Simulation summary

CsNaMg2P2 (P4mm) | PBEsol (remark: doubtful) | relative permittivity εr (electronic contribution, averaged over directions) 6.796 | κl,avg (300 K) 1.870 W m⁻¹ K⁻¹ | in-plane (⊥ c) lattice thermal conductivity at 300 K 2.423 W m⁻¹ K⁻¹ | phonon thermal conductivity along the c-axis at 300 K 0.765 W m⁻¹ K⁻¹ | κl,avg (300 K, no isotope scattering) 1.881 W m⁻¹ K⁻¹ | zero-frequency electronic refractive index (directional average) 2.607
Ti3Pt (Pm-3n) | TM | volume per atom 15.7 Å³ per atom [observed: volume 15.91 Å³/atom (diffraction)]
W3MoS4O4 (Pm) | r2SCAN+D3(BJ) | theoretical VBM–CBM gap 0.81 eV
Ba3O2S (P-3m1) | PBEsol | elastic modulus C13 45.13 GPa | elastic modulus C33 99.98 GPa | elastic modulus C44 37.87 GPa | Poisson's ratio (Voigt–Reuss–Hill average) 0.294 | polycrystalline longitudinal sound velocity 4.339 km s⁻¹ | transverse acoustic velocity vT in polycrystalline form 2.344 km s⁻¹